DFT results

According to LDA, Sc4Hf2AlInC2 (I4/mmm, no. 139) (remark: doubtful: it includes the strain energy of another functional's geometry) has a formation energy of -0.6 eV/atom.

According to PBEsol, In3AlP2Sb2 (Cmm2, no. 35) has a bulk modulus of 55 GPa.

At the HSE06 level, MgNbRuNi (F-43m, no. 216) shows a calculated band gap of 0.0 eV.

According to PBEsol, InGa3P3Sb (P3m1, no. 156) (+0.8% biaxial strain in the (11-20) plane) has an energy relative to the unstrained cell of 1.190 meV/atom and a mean in-plane stress, positive in tension of 1.071 GPa.

According to HISS, Ga4AlN5 (I-4) has an elastic constant C13 of 169.7 GPa, an elastic constant C33 of 317.2 GPa, an elastic constant C44 of 183.7 GPa, a Poisson's ratio (Hill average) of 0.256, a Vickers hardness (empirical estimate) of 19.23 GPa and a longitudinal speed of sound in a polycrystal of 8.259 km/s.

At the PBEsol level, CaIrRuGe2 (I-4m2, no. 119) shows a lowest optical phonon at the zone centre (negative if imaginary) of 122.8 cm⁻¹.

According to r²SCAN+D3(BJ), ilmenite-type zinc metasilicate (R-3, no. 148) (at 2.5 GPa) has a static dielectric constant of 12.

In experiments on LiPtAl2 (Fm-3m), the volume is 13.44 Å³/atom (diffraction). According to r²SCAN, LiPtAl2 (Fm-3m, no. 225) has a volume of 14 Å³/atom.

According to HISS, Ti3Pd (Pm-3n) has a density of states within about 0.4 eV of the Fermi level of 0.805 states/eV per atom and a highest zone-centre vibration of the computed cell of 293.5 cm⁻¹.

According to r²SCAN+D3(BJ), BaIr2BAs (I4mm) has a density of states within about 0.2 eV of the Fermi level of 0.264 states/eV per atom.

At the PBEsol level, BaMg2As2O8 (R-3) shows a lowest optical phonon at the zone centre (negative if imaginary) of 72.07 cm⁻¹, a mean electronic relative permittivity of 3.245, a mean lattice thermal conductivity at 300 K of 2.472 W/(m K), a lattice thermal conductivity across the c axis at 300 K of 3.088 W/(m K), a lattice thermal conductivity along the c axis at 300 K of 1.240 W/(m K) and a mean lattice thermal conductivity at 300 K with a single isotope of each element of 2.488 W/(m K).

According to vdW-DF3-opt2, Ba3SSe2 (P-3m1, no. 164) (on the lattice of Pb3SSe2) has a calculated band gap of 1.4 eV.

At the HSE06 level, Ba2AgAs (Fm-3m, no. 225) shows an electron effective mass of 0.14 m_e.

In experiments on unstrained V2O5 (Pmmn), the band gap is 2.2 eV (indirect). At the HSE06+D3(BJ) level, β-vanadia (+2.4% uniaxial strain along [100]) shows a calculated band gap of 3.1 eV.

At the HSE06 level, In3Al3P2As4 (P3m1) shows a calculated band gap of 1.3 eV.

At the r²SCAN+SOC level, AgZrZn2 (P4/mmm) shows a density of states within about 0.2 eV of the Fermi level of 0.519 states/eV per atom and a mean Fermi velocity of 6.140 10⁵ m/s.

According to r²SCAN+D4+SOC, Cu2ZnSiS2Te2 (C2, no. 5) has a formation energy of -0.4 eV/atom.

According to SCAN, CsRb2Au3Bi2 (R-3m, no. 166) has a volume of 35 Å³/atom.

At the r²SCAN level, LuS2 (C2/m, no. 12) shows a volume of 22 Å³/atom.

At the PBEsol level, Sr2Ga3Al5 (P-4m2) shows a density of states within about 0.2 eV of the Fermi level of 0.251 states/eV per atom.

According to r²SCAN+D3(BJ), BiGaSeO6 (P312) has a static dielectric constant of 27.

According to HSE06, tungsten diarsenide (P6422, no. 181) (on the lattice of TaAs2) has a calculated band gap of 0.0 eV.

At the BLYP level, Ca2AuO2Br (R-3m, no. 166) shows a bulk modulus of 57 GPa.

At the r²SCAN level, Mg2Zn3S4Te (R3m) (-0.75% biaxial strain in the (0001) plane) shows a volume of 22 Å³/atom.

According to r²SCAN, Ag10SiGe (Imm2, no. 44) has a calculated band gap of 0.0 eV.

According to r²SCAN, Cu5Al3 (Cmmm, no. 65) has a density of 6.644 g/cm³, a mean distance to the nearest neighbour of 2.503 Å, a lattice constant a of 5.987 Å, a lattice constant b of 8.156 Å, a lattice constant c of 4.081 Å and a mean distance from the Cu site to its first shell of neighbours of 2.654 Å.

According to LDA, NiSn (P63/mmc) (remark: without LO-TO splitting) has a highest zone-center phonon of 266 cm-1.

According to HSE06+D3(BJ), 1T-niobium ditelluride has a lowest optical phonon at the zone centre (negative if imaginary) of 122.7 cm⁻¹.

According to MS-PBEl, Al2NiSi (P63/mmc) (on the lattice of Mg2NiSi) has a density of states within about 0.2 eV of the Fermi level of 0.652 states/eV per atom.

At the r²SCAN level, Mg2CdZnO4 (P3m1, no. 156) shows a lattice constant a of 3.320 Å, a lattice constant c of 10.78 Å, a density of 4.687 g/cm³ and a mean distance to the nearest neighbour of 1.989 Å.

At the SevenNet-0 (machine-learned potential) level, Cu2InGaSe2S2 (Fmm2, no. 42) (remark: without LO-TO splitting) shows a highest zone-center phonon of 281 cm-1.

At the PBEsol+D3(BJ) level, La2S2Te (Immm, no. 71) (remark: doubtful: it includes the strain energy of another functional's geometry) shows a formation energy of -1.9 eV/atom.